| compound | symmetry | case | theory | remark | result | experiment |
|---|---|---|---|---|---|---|
| Fe$_2$Co$_{21}$B$_6$ | Fm$\bar{3}$m, cubic | $\mathrm{V_{B}}$ (q = 0), 29-atom cell, chemical potentials of the pure elements | GGA-PBE | - | defect formation energy 1.82 eV | - |
| Na$_3$ClI$_2$ | P$\bar{3}$m1, trigonal | - | GGA-PBE | - | cell length a 4.419 Å; c-axis length 10.84 Å | - |
| ordered W$_{0.5}$Mo$_{0.5}$Si$_2$ | P4/mmm, tetragonal | - | GGA-PBE | - | calculated band-gap energy 0.00 eV | - |
| GaAlNP | P3m1, trigonal | $\mathrm{O_{N}}$ (next to 4 Ga), biaxial ε$_∥$ = +0.8% on (0001), 12.5% O | r²SCAN+rVV10 | - | calculated highest occupied to lowest unoccupied eigenvalue gap 0.000 eV | - |
| Ge-I | - | $\mathrm{Si_{Ge}}$, site fraction 1/54 | SevenNet-0 (machine-learned potential) | - | energy of substitution -0.07 eV | - |
| YPtSb | F-43m | - | DFT-LDA | doubtful: it includes the strain energy of another functional's geometry | formation energy per atom -1.24 eV atom⁻¹ | - |
| SnS2 | Fd-3m | neutral Sn vacancy, 48-atom cell | DFT-LDA | - | net spin magnetic moment per cell 2 μ_B; highest spin magnetic moment among all atomic sites 0.564 μ_B | - |
| InAlS$_3$ | R3c, rhombohedral | $\mathrm{Al_{i}}$ (q = 0), 30-atom cell, chemical potentials of the pure elements | rSCAN | doubtful: it includes the strain energy of another functional's geometry | defect formation energy 1.84 eV | - |
| Ta | Im-3m | (110) surface, 9.3 Å film | GGA-PBE | - | work function 4.80 eV | work function 4.8 eV (single crystal, (110) face, linear temperature fit extrapolated to 0 K, thermionic emission) |
| Ge$_2$N$_2$O(010) surface | Cc, monoclinic | 8.1 Å thick film | GGA-PBEsol | - | surface energy γ 1.49 J m-2 | - |
| LaBiO$_2$I$_2$ | P4mm, tetragonal | - | SevenNet-0+D3(BJ) (machine-learned potential) | - | shear modulus (VRH average) 17.76 GPa; Young's modulus E in the Hill approximation 44.93 GPa; stiffness matrix element C11 86.14 GPa; stiffness matrix element C12 31.11 GPa; stiffness matrix element C13 15.22 GPa; stiffness matrix element C33 31.89 GPa | - |
| ordered CdSe$_{0.5}$Te$_{0.5}$(11$\bar{2}$0) surface | P3m1, trigonal | 4.4 Å thick film | GGA-PBEsol | - | calculated smallest valence-to-conduction band gap at the same k-point 2.219 eV | - |
| HfSiC$_2$ | Cmc2$_1$, orthorhombic | $\mathrm{Sb_{Si}}$, 1 in every 8, with +1.5% equibiaxial strain parallel to (10$\bar{1}$0) in the ordered crystal's frame | GGA-PBEsol | - | energy of substitution 2.29 eV | - |
| zincite (ZnO) | - | (10$\bar{1}$0) surface plane, 8.4 Å thick film | GGA-PBEsol | - | ionization potential 5.85 eV | ionisation energy 7.82 eV ((10-10) face) |
| WTaO$_4$ | P$\bar{4}$2$_1$m, tetragonal | $\mathrm{V_{W}}$ (q = 0), 24-atom cell, chemical potentials of the pure elements | optB88-vdW | doubtful: it includes the strain energy of another functional's geometry | defect formation energy 0.25 eV | - |
| Ga3AsN2 | Cmc21 | neutral F interstitial, 36-atom cell | r²SCAN+D3(BJ) | - | calculated largest E$_g$ near the Fermi energy 0.579 eV; calculated highest occupied to lowest unoccupied eigenvalue gap 0.579 eV | - |
| ordered KI$_{0.5}$Br$_{0.25}$Cl$_{0.25}$ | I4/mmm, tetragonal | - | GGA-PBEsol | - | transverse acoustic velocity v$_T$ in polycrystalline form 1.611 km s⁻¹; elastic Debye temperature θ$_D$ 165.8 K | - |
| KFe$_2$As$_2$(101) surface | I4/mmm, tetragonal | 3.6 Å thick film | GGA-PBE | - | surface energy γ 0.79 J m-2 | - |
| Ga$_2$NP | P3m1, trigonal | - | HSE | doubtful: the k-points may have missed a band edge, or a crossing of bands | calculated highest occupied to lowest unoccupied eigenvalue gap 0.190 eV | - |
| MgFeF$_4$(100) surface | Cmmm, orthorhombic | 6.7 Å thick film | r²SCAN | - | ionization potential 5.39 eV | - |
| ordered HgSe$_{0.5}$Te$_{0.5}$(11$\bar{2}$0) surface | R3m, rhombohedral | 4.5 Å thick film | GGA-PBEsol | - | ionization potential 5.16 eV | - |
| cubic AlN | F$\bar{4}$3m, cubic | - | GGA-PBEsol | - | bulk modulus B 200 GPa | AlN (wurtzite, P63mc): bulk modulus 210 GPa (derived from measured elastic constants) |
| face-centered cubic Pd(001) surface | - | 9.8 Å thick film | GGA-PBE | - | surface energy γ 1.57 J m-2 | Pd (fcc, Fm-3m): mean surface energy 2.1 J/m² |
| ordered Na$_{0.25}$Li$_{0.75}$H | Pm$\bar{3}$m, cubic | - | GGA-PBE | - | formation energy per atom -0.31 eV atom⁻¹ | - |
| LaAl$_2$ | I4$_1$/amd, tetragonal | - | PET-OMAD-S (machine-learned potential) | - | volume 21.6 Å^3/atom | - |
| AlInO3 | R3c | (11-20) surface, 5.2 Å film | DFT-LDA | doubtful: it includes the strain energy of another functional's geometry | surface energy γ 1.55 J m-2 | - |
| wurtzite GaP | P63mc | (10-10) surface, 13.5 Å film | HSE06@PBE | - | EA 3.56 eV | GaP (zincblende, F-43m): electron affinity 3.65 eV (300 K) |
| ordered Hf$_{0.5}$Zr$_{0.5}$GeO$_4$ | I$\bar{4}$, tetragonal | $\mathrm{V_{Ge}}$ (q = 0) (site 2 of 2), 24-atom cell, chemical potentials of the pure elements | GGA-PBE | doubtful: it includes the strain energy of another functional's geometry | defect formation energy 10.13 eV | - |
| ZrSeF$_2$ | P4/mmm, tetragonal | $\mathrm{Ti_{Zr}}$, site fraction 1/8 | r²SCAN | - | energy of substitution 1.37 eV | - |
| TiMoTe$_4$ | C2/m, monoclinic | - | rev-vdW-DF2 | - | volume 26.2 Å^3/atom | - |
| cuprite (Cu$_2$O) | - | (111) surface plane, 12.4 Å thick film | GGA-PBE | - | surface energy γ 0.75 J m-2 | - |
| Mg$_2$CdCl$_6$ | P$\bar{3}$1m, trigonal | - | PBE+D3(BJ) | doubtful | harmonic mean of the directional hole effective masses 1.775 mₑ | - |